With r2SCAN+D3(BJ)-ATM, we obtain for a free-standing 2D crystal of rhombohedral WSTe (space group R3m, No. 160) (N = 4 layers) (remark: doubtful) a work function of 5.84 eV.
Calculations on tetragonal Zr2HfN3(001) surface (space group I4/mmm, No. 139) (film thickness 6.9 Å) with r²SCAN yield a work function of 1.94 eV.
With r²SCAN, we obtain for orthorhombic TiHfSi2(010) surface (space group Pmc21, No. 26) (film thickness 10.2 Å) a work function of 3.97 eV.
With rVV10, we obtain for hexagonal TiC(0001) surface (space group P63/mmc, No. 194) (film thickness 17.2 Å) a work function of 4.41 eV. When TiC (Fm-3m) is measured, the work function is 3.5 eV.
Calculations on cubic ZrGe(001) surface (space group Fm-3m, No. 225) (film thickness 5.4 Å) with GGA-PBEsol yield a work function of 4.40 eV.
Calculations on cubic Au(111) surface (space group Fm-3m, No. 225) (film thickness 9.4 Å) with GGA-PBEsol yield a work function of 5.26 eV. In the lab, it shows a work function of 5.3 eV (single crystal, (111) face).
With PBE+D3(BJ), we obtain for a free-standing 2D crystal of orthorhombic WTe2 (1 monolayer) a work function of 4.34 eV. As measured, WTe2 (Pmn21) has a work function of 4.9 eV ((001) face, laser ARPES).
Calculations on orthorhombic NiSi(010) surface (space group Pmmn, No. 59) (film thickness 8.1 Å) with vdW-DF2 yield a work function of 4.82 eV. Experiment gives NiSi (Pnma) a work function of 4.84 eV (approximate value).
Calculations on orthorhombic MoW2Si6(001) surface (space group Immm, No. 71) (film thickness 14.5 Å) with GGA-PBE yield a work function of 4.93 eV.
With GGA-PBEsol, we obtain for orthorhombic NiTiGe(001) surface (space group Pnma, No. 62) (film thickness 10.6 Å) a work function of 3.99 eV.
With WC, we obtain for orthorhombic NbTa2Si6(001) surface (space group C222, No. 21) (film thickness 6.6 Å) a work function of 4.24 eV.
With GGA-PBEsol, we obtain for hexagonal NbTaC2(11-20) surface (space group P-6m2, No. 187) (film thickness 7.4 Å) a work function of 4.23 eV.
Calculations on tetragonal ZnNiCaP2(100) surface (space group I-4m2, No. 119) (film thickness 5.8 Å) with GGA-PBE yield a work function of 4.08 eV.
Calculations on the (110) surface of Ta2NbRu3 (space group P4/mmm) (8.7 Å film) with PW91 yield a work function of 4.27 eV.
With r²SCAN, we obtain for the (010) surface of NiCu5 (space group C2/m) (3.8 Å film) a work function of 4.61 eV.
With GGA-PBEsol, we obtain for orthorhombic CoB4(010) surface (space group Pnnm, No. 58) (film thickness 10.6 Å) a work function of 5.53 eV.